First-principles data

## GaMo3C2 [P63/mmc, hexagonal], lattice parameters set to Nb3GaC2 values
OFR2 results
density of states within about 0.4 eV of the Fermi level: 0.727 states/eV per atom

## AlV3 [P63/mmc, hexagonal]
LDA results
remark: doubtful: the average over energy may be far from the value at the Fermi level itself, and can even change the other way
density of states within about 0.2 eV of the Fermi level: 1.504 states/eV per atom

## TiCdN2 [I-42d, tetragonal]
LDA results
hole mass (harmonic mean over directions): 0.875 m_e

## ordered In0.75Ga0.25As0.75Sb0.25 [Amm2, orthorhombic], lattice parameters set to In3GaP3Sb values
HSE06 results
calculated smallest direct gap: 0.769 eV
shear modulus (Hill average): 30.96 GPa
Young's modulus (Hill average): 82.30 GPa
Poisson's ratio (Hill average): 0.329
longitudinal speed of sound in a polycrystal: 4.509 km/s
transverse speed of sound in a polycrystal: 2.276 km/s

## Mg6SeS2Te3 [P31m], +0.5% biaxial strain in the (0001) plane
HSE06 results
lattice constant a: 7.521 Å
lattice constant c: 6.993 Å
density: 3.256 g/cm³
mean distance to the nearest neighbour: 2.561 Å
shortest distance from Te to its first shell of neighbours: 2.729 Å
longest distance from Te to its first shell of neighbours: 2.805 Å

## Ru2SrO6 [P-31m, trigonal], biaxially strained by +0.75% in the (11-20) plane
PET-OMAD-S+D3(BJ) (machine-learned potential) results
energy relative to the unstrained cell: 0.462 meV/atom
mean in-plane stress, positive in tension: 0.796 GPa

## C6H6N2O2 [Pna21, orthorhombic]
r2SCAN+D3(BJ) results
remark: without LO-TO splitting
top optical phonon: 3492 cm-1

## gallium [Pa-3, cubic]
PET-OMAD-S (machine-learned potential) results
volume: 18.1 Å³/atom
experiment: Ga (Cmcm): volume = 18.68 Å³/atom (257 K, diffraction)

## Ni5InP [P4/mmm]
r²SCAN results
elastic constant C33: 295.6 GPa
elastic constant C44: 80.80 GPa
Poisson's ratio (Hill average): 0.310
longitudinal speed of sound in a polycrystal: 5.891 km/s
transverse speed of sound in a polycrystal: 3.089 km/s
elastic Debye temperature: 447.6 K

## ZnCaO2 [Pmmn, orthorhombic]
optB88-vdW results
energy of formation: -2.53 eV/atom

## AlAgTi [P63/mmc, hexagonal]
HSE06 results
lowest optical phonon at the zone centre (negative if imaginary): 81.71 cm⁻¹

## C18H4Cl4As4S4 [P-1, triclinic], uniaxial [001] strain of -1.5%
LDA results
calculated smallest direct gap: 0.709 eV